{"compound": "Ca3Ga2O6", "space_group": "I4/mmm, tetragonal", "system": "under 6 GPa pressure", "method": "r²SCAN", "calculated band gap [eV]": 2.46}
{"compound": "monoclinic tungsten diphosphide", "system": "+1.5% uniaxial deformation along [100]", "method": "PET-MAD-S 1.6 (machine-learned potential)", "remark": "without LO-TO splitting", "highest zone-center phonon frequency [cm⁻¹]": 420, "expt.": "unstrained WP2 (C2/m): highest zone-centre phonon 508 cm⁻¹ (single crystal, Raman scattering)"}
{"compound": "CoPt2", "space_group": "Immm, orthorhombic", "method": "optB86b-vdW", "net magnetic moment [μB per atom]": 0.86}
{"compound": "Zr3TaC2N2", "space_group": "R-3m, rhombohedral", "system": "+3% biaxial strain parallel to (0001)", "method": "rev-vdW-DF2", "density of states within about 0.2 eV of the Fermi level [states/eV per atom]": 0.312, "energy relative to the unstrained cell [meV/atom]": 32.78, "mean in-plane stress, positive in tension [GPa]": 14.18}
{"compound": "4H-silicon carbide", "space_group": "P63mc, hexagonal", "system": "-1% biaxial strain parallel to (11-20)", "method": "PBEsol", "energy relative to the unstrained cell [meV/atom]": 4.049, "mean in-plane stress, positive in tension [GPa]": -5.609}
{"compound": "Pt2Pd3", "space_group": "I4/mmm, tetragonal", "system": "+0.5% biaxial strain parallel to (110)", "method": "HSE06", "remark": "without LO-TO splitting", "highest zone-center phonon frequency [cm⁻¹]": 201}
{"compound": "black P", "space_group": "Cmce", "system": "+4.5% shear strain between [100] and [001]", "method": "rVV10", "lowest optical phonon at the zone centre (negative if imaginary) [cm⁻¹]": 128.7}
{"compound": "ZrMoS3Te", "space_group": "P3m1", "system": "at 4 GPa", "method": "HSE06+D3(BJ)", "density of states within about 0.2 eV of the Fermi level [states/eV per atom]": 0.191, "spin polarisation near the Fermi level [%]": 34.03, "largest spin moment on one atom [μB]": 0.363}
{"compound": "CsK3Te2", "space_group": "P-4m2, tetragonal", "method": "LDA", "hole mass (harmonic mean over directions) [m_e]": 1.976}
{"compound": "Rb2K2BeAs2", "space_group": "R-3m, rhombohedral", "method": "PBEsol", "remark": "doubtful", "static dielectric constant": 8.5}
{"compound": "ScGeIO6", "space_group": "P312, trigonal", "method": "r²SCAN", "hole mass (harmonic mean over directions) [m_e]": 0.612}
{"compound": "LaPdAg2", "space_group": "R3m, rhombohedral", "system": "lattice parameters set to LaPdCu2 values", "method": "LDA", "density of states within about 0.2 eV of the Fermi level [states/eV per atom]": 0.449, "mean Fermi velocity [10⁵ m/s]": 5.221}
{"compound": "CaPd2P2", "space_group": "P4/mmm, tetragonal", "method": "r²SCAN", "resistivity at 300 K [μΩ cm]": 22.4}
{"compound": "Ba2InO3F", "space_group": "P4/nmm, tetragonal", "system": "(001) in-plane biaxial strain of +2%, no out-of-plane cell relaxation", "method": "r²SCAN", "static dielectric constant": 26.9}
{"compound": "aluminum nitride", "space_group": "R3m, rhombohedral", "system": "-0.8% uniaxial deformation along [0001]", "method": "HSE06", "calculated band gap [eV]": 5.12, "expt.": "unstrained AlN (P63mc): band gap 6.1 eV (direct)"}
{"compound": "Au2In2Sb", "space_group": "P-3m1, trigonal", "system": "uniaxially strained by -4.5% along [11-20], zero transverse strain", "method": "HSE06", "density of states within about 0.2 eV of the Fermi level [states/eV per atom]": 0.332, "energy relative to the unstrained cell [meV/atom]": 10.74, "uniaxial stress, positive in tension [GPa]": -3.547}
{"compound": "B33 ZrAl", "method": "r²SCAN", "density [g/cm³]": 5.003, "mean distance to the nearest neighbour [Å]": 2.760, "lattice constant a [Å]": 3.375, "lattice constant b [Å]": 10.89, "lattice constant c [Å]": 4.268, "mean distance from the Al site to its 9 nearest neighbours [Å]": 2.866, "expt.": "density 5.022 g/cm³ (X-ray density), a = 3.353, b = 10.866, c = 4.266 Å (on the paper's own axes)"}
{"compound": "CsVS3", "space_group": "C2221", "method": "LDA", "volume [Å³ per atom]": 22.9}
{"compound": "InAl3PAs3", "space_group": "Pmm2, orthorhombic", "system": "under 8 GPa pressure", "method": "r²SCAN", "calculated band gap [eV]": 1.45}
{"compound": "Ti3Te", "space_group": "Pm-3n, cubic", "method": "r²SCAN", "density of states within about 0.2 eV of the Fermi level [states/eV per atom]": 1.448, "shear modulus (Hill average) [GPa]": 20.78, "Young's modulus (Hill average) [GPa]": 59.06, "elastic constant C11 [GPa]": 208.7, "elastic constant C12 [GPa]": 82.92, "elastic constant C44 [GPa]": 7.66}
{"compound": "Y2MoAl3", "space_group": "R-3m, rhombohedral", "system": "lattice parameters set to Sc2MoAl3 values", "method": "PBEsol", "density of states within about 0.2 eV of the Fermi level [states/eV per atom]": 0.689, "Drude plasma energy (mean over directions) [eV]": 3.453, "Drude plasma energy (in the basal plane) [eV]": 3.419, "Drude plasma energy (along c) [eV]": 3.519, "resistivity times mean free path, ρλ (mean over directions) [10⁻¹⁶ Ω m²]": 15.35, "resistivity times mean free path, ρλ (in the basal plane) [10⁻¹⁶ Ω m²]": 15.72}
{"compound": "Ti2Ir", "space_group": "I4/mcm, tetragonal", "method": "AM05", "calculated band gap [eV]": 0.00}
{"compound": "Ni5AuAg2", "space_group": "Fmm2, orthorhombic", "method": "r²SCAN", "net magnetic moment [μB per atom]": 0.40}
{"compound": "Y2CN2O2", "space_group": "P63/mmc", "method": "WC", "calculated band gap [eV]": 4.08}